First-principles data

| Crystal | Space group | Case | expt. | Theory | Result |
|---|---|---|---|---|---|
| AlPS2Se2 | P1 | - | - | r²SCAN | average electron effective mass 0.77 m_0 |
| Hf₂N₂BrI | No. 25 | - | - | rev-vdW-DF2 | compression modulus 42 GPa |
| In2Al7 | P-31m | - | - | SevenNet-0 (machine-learned potential) | softest optical mode frequency at q = 0 (negative if unstable) -65.15 cm-1 |
| BaPdC₂O₆ | No. 166 | - | - | PBEsol+DMFT | maximum long-time d-shell magnetic moment in the paramagnetic phase 1.637 Bohr magnetons; largest unscreened (instantaneous) d-shell local moment 1.730 Bohr magnetons |
| KGaSiS₄ | No. 5 | - | - | GGA-PBEsol | average electron effective mass 0.78 m_0 |
| CuAlSe₂ | No. 84 | - | - | HLE17 | average electron effective mass 0.51 m_0 |
| AlGaS2Se | Cmc21 | -1.6% biaxial strain in the (010) plane | - | r2SCAN+D3(BJ) | mh* (harmonic average over directions) 1.037 m_0; E(ε) − E(0) 6.114 meV atom⁻¹; direction-averaged in-plane stress σip (positive for tension) -2.934 GPa |
| TaMoS₂Se₂ | No. 160 | - | - | HSE06+D3(BJ) | theoretical band gap 0.0 eV |
| GaAlO₃ | No. 63 | - | GaAlO3 (alloy, R-3c): band gap 6.45 eV (film, XPS energy-loss onset) | TASK | theoretical band gap 4.8 eV |
| Mo₅S₂Se₄Te₄ | No. 156 | - | - | rev-vdW-DF2 | density of states within about 0.4 eV of the Fermi energy 0.534 states/eV per atom |
| Cr₅Ir | No. 123 | -1% isotropic strain within the (100) plane | - | GGA-PBEsol | V/N 12 Å^3/atom |
| Cd₃In₂Al | No. 65 | -2.4% isotropic strain within the (001) plane | - | GGA-PBEsol | V/N 22 Å^3/atom |